DFT results

formula & symmetry & experiment & theory & result \\
\hline
Bi$_{2}$OS$_{2}$ & P4/nmm, #129 & optical gap = 0.99 eV (from a Tauc plot that assumes a direct transition, at an unstated temperature, by diffuse reflectance, on a powder) & HSE06+D3 & calculated minimum direct band gap 1.230 eV \\
Cr$_{3}$MnW$_{2}$ & Amm2, #38 & - & PBEsol & average volume per atom 13 Å^3/atom \\